formula & space group & theory & remark & Pugh's ratio B/G & longitudinal wave velocity [km/s] & transverse speed of sound [km/s] & average sound velocity [km/s] & Debye temperature θ_D [K] & κ_ph,min [W/(m K)] & expt. \\
\hline
YZr5P6 & C2/m & DFT-r2SCAN & metallic, and in good metals electrons carry most of the heat & 1.67 & 6.71 & 3.87 & 4.30 & 478 & 1.1 & - \\
Au1 In3 Mg3 Pd2 & #189 & DFT-r2SCAN & metallic, and in good metals electrons carry most of the heat & 2.26 & 4.08 & 2.15 & 2.41 & 270 & 0.66 & - \\
PrSF & P4/nmm & DFT-r2SCAN & - & 1.99 & 5.51 & 3.02 & 3.37 & 380 & 0.92 & - \\
Ga4 Mg1 Pt3 Y2 & #115 & DFT-r2SCAN & metallic, and in good metals electrons carry most of the heat & 4.01 & 4.07 & 1.76 & 1.99 & 223 & 0.60 & - \\
Pt2PdIn & I-4m2 & DFT-r2SCAN & metallic, and in good metals electrons carry most of the heat & 3.63 & 4.13 & 1.85 & 2.09 & 246 & 0.68 & - \\
Mg4PdGa3 & P4/mmm & DFT-r2SCAN & metallic, and in good metals electrons carry most of the heat & 3.96 & 4.21 & 1.83 & 2.07 & 236 & 0.65 & - \\
Al1 O8 W3 & #2 & r2SCAN+U & - & 2.13 & 6.31 & 3.39 & 3.78 & 511 & 1.5 & - \\
As1 Cd1 Ga1 S1 & #160 & DFT-r2SCAN & - & 2.13 & 4.62 & 2.48 & 2.77 & 286 & 0.64 & - \\
AgCrSnSe4 & Imma & DFT-r2SCAN & - & 2.68 & 4.06 & 2.03 & 2.28 & 235 & 0.55 & - \\
C6H11N7O4 & #2 & r2SCAN+rVV10 & - & 2.56 & 4.83 & 2.45 & 2.74 & 403 & 1.3 & - \\
Co1 Ir1 Rh2 & #139 & DFT-r2SCAN & metallic, and in good metals electrons carry most of the heat & 1.78 & 5.76 & 3.27 & 3.63 & 457 & 1.2 & - \\
Al1 P1 S2 Se2 & #1 & r2SCAN+rVV10 & - & 1.59 & 3.97 & 2.32 & 2.57 & 265 & 0.58 & - \\
MnAg2Au5 & I4/mmm & DFT-r2SCAN & metallic, and in good metals electrons carry most of the heat & 4.54 & 3.37 & 1.39 & 1.57 & 181 & 0.51 & - \\
LaGaF6 & Fm-3m & DFT-r2SCAN & - & 2.78 & 5.93 & 2.93 & 3.28 & 368 & 0.93 & - \\
Sc2CoAgGa4 & Amm2 & DFT-r2SCAN & metallic, and in good metals electrons carry most of the heat & 1.93 & 5.12 & 2.83 & 3.16 & 370 & 0.93 & - \\
Ga3 Ir1 Y1 & #221 & DFT-r2SCAN & metallic, and in good metals electrons carry most of the heat & 2.05 & 4.75 & 2.58 & 2.88 & 331 & 0.82 & - \\
CuInS2 & R3m & DFT-r2SCAN & - & 2.95 & 4.55 & 2.20 & 2.47 & 265 & 0.65 & CuInS2 (chalcopyrite, I-42d): Debye temperature 273 K (low-temperature limit, T to 0 K) \\
Ag1 Ba1 La1 S3 & #63 & r2SCAN+rVV10 & - & 2.32 & 3.97 & 2.08 & 2.33 & 234 & 0.52 & - \\
Ru1 Y2 Zn3 & #166 & DFT-r2SCAN & metallic, and in good metals electrons carry most of the heat & 2.08 & 4.79 & 2.59 & 2.89 & 328 & 0.80 & - \\
ThCr2Si2-type BaNi2As2 & - & DFT-r2SCAN & metallic, and in good metals electrons carry most of the heat & 2.45 & 4.03 & 2.07 & 2.32 & 254 & 0.61 & BaNi2As2 (C2/m): Debye temperature 250 K (from the low-temperature heat capacity) \\
Li4Si2H & Cmmm & DFT-r2SCAN & metallic, and in good metals electrons carry most of the heat & 1.00 & 8.04 & 5.27 & 5.77 & 731 & 1.9 & - \\
Ga1 Pd9 Sn2 & #107 & DFT-r2SCAN & metallic, and in good metals electrons carry most of the heat & 3.48 & 4.56 & 2.08 & 2.34 & 280 & 0.78 & - \\
Ca1 Mg2 Y1 & #123 & DFT-r2SCAN & metallic, and in good metals electrons carry most of the heat & 1.61 & 5.01 & 2.92 & 3.24 & 312 & 0.63 & - \\
Ba1 O6 Te1 Ti1 & #149 & DFT-r2SCAN & - & 2.36 & 5.53 & 2.88 & 3.22 & 387 & 1.0 & - \\